Simulation summary

formula	space group	functional	result	observed
ordered Ba0.5Ca0.5Te	R-3m	r2SCAN+rVV10	hole mass (in the ab plane) 0.69 m_e; hole mass (along c) 0.45 m_e	-
KMgRhCl6 (potassium magnesium rhodium chloride)	P312	r2SCAN+rVV10	hole mass (in the ab plane) 11 m_e; hole mass (along c) 8.2 m_e	-
C8H6N2O	P2_1/c	r2SCAN+rVV10	hole mass (along a) 9.3 m_e; hole mass (normal to the ab plane) 16 m_e	-
BaCa(SeO4)2	R-3	DFT (r2SCAN)	hole mass (in the ab plane) 4.6 m_e; hole mass (along c) 5.7 m_e	-
SrB2TeO6	R-3	DFT (r2SCAN)	hole mass (in the ab plane) 4.6 m_e; hole mass (along c) 3.3 m_e	-
C14H12O5	P-1	r2SCAN+rVV10	hole mass (at 11° from [110]) 1.6 m_e; hole mass (at 11° from [1−10]) 2.3 m_e	-
C16H13ClO3S	P-1	r2SCAN+rVV10	hole mass (along a) 2.0 m_e	-
Ca3Fe2N4 (calcium iron nitride)	Imm2	DFT (r2SCAN)	hole mass (along a) 5.2 m_e; hole mass (along b) 5.6 m_e; hole mass (along c) 9.9 m_e	-
CaBi2O4 (calcium bismuth oxide)	R3m	DFT (r2SCAN)	hole mass (in the ab plane) 1.9 m_e; hole mass (along c) 6.8 m_e	-
Rb2K3CuAs2	P63/mmc	r2SCAN+rVV10	hole mass (in the ab plane) 2.2 m_e; hole mass (along c) 25 m_e	-
stillwellite-type NdSiBO5	P3_1	DFT (r2SCAN)	hole mass (along c) 0.90 m_e	-
orthorhombic Bi2Se3	Pnma	r2SCAN+rVV10	hole mass (along c) 0.71 m_e; hole mass (along b) 0.82 m_e; hole mass (along a) 3.1 m_e	Bi2Se3 (R-3m): hole mass 0.12 m_e, hole mass 0.24 m_e (in the basal plane, magneto-transport)